formula & space group & system & method & remark & result & expt. \\
\hline
TiGe2O6 & C2 & - & HSE06 hybrid DFT & - & calculated band gap 5.99 eV & - \\
GaSb & - & - & DFT-LDA & - & Vickers hardness (empirical estimate) 5.216 GPa; longitudinal speed of sound in a polycrystal 4.218 km/s; transverse speed of sound in a polycrystal 2.457 km/s; elastic Debye temperature 267.9 K & microindentation hardness 469 kgf/mm², longitudinal speed of sound 4.3 km/s, transverse speed of sound 2.52 km/s, Debye temperature 269 K (cubic, 300 K) \\
Si2GeO6 & C222 & +0.8% uniaxial strain along [100] & DFT (PBE) & - & longest distance from Ge to its first shell of neighbours 1.745 Å; mean transverse strain -0.280 % & - \\
TaAsI & P-6m2 & - & r2SCAN meta-GGA & - & density of states within about 0.2 eV of the Fermi level 0.416 states/eV per atom & - \\
MnFe3 & R-3m & -0.5% biaxial strain in the (11-20) plane & MEAM (force field) & - & energy relative to the unstrained cell 0.624 meV/atom; mean in-plane stress, positive in tension -1.702 GPa & - \\
cubic PbHfO3 & Pm-3m & - & r2SCAN meta-GGA & - & volume 14.0 Å³/atom & PbHfO3 (Pbam): volume 14.12 Å³/atom (diffraction) \\
CdZnTe2 & P-4m2 & biaxially strained by +3.6% in the (001) plane & DFT-LDA & - & volume 30.2 Å³/atom & - \\
anti-K2NiF4-type Ca4Sb2O & - & - & MACE-MPA-0+D3(BJ) (machine-learned potential) & - & formation energy -1.75 eV/atom & - \\
half-Heusler NiLuSb & - & - & r2SCAN meta-GGA & without LO-TO splitting & highest zone-center phonon 189 cm-1 & - \\
Co3IrRu3 & P3m1 & -1% uniaxial strain parallel to [0001] & DFT (PBE) & - & density of states within about 0.4 eV of the Fermi level 1.116 states/eV per atom; spin polarisation near the Fermi level -13.55 %; largest spin moment on one atom 1.718 μB; energy relative to the unstrained cell 1.690 meV/atom; uniaxial stress, positive in tension -3.929 GPa & - \\
Zr2HfPb3O9 & Cmmm & - & DFT-LDA & - & formation energy -2.82 eV/atom & - \\
In3AlSc2N6 & C2/m & - & r2SCAN meta-GGA & - & electron effective mass 0.23 m_e & - \\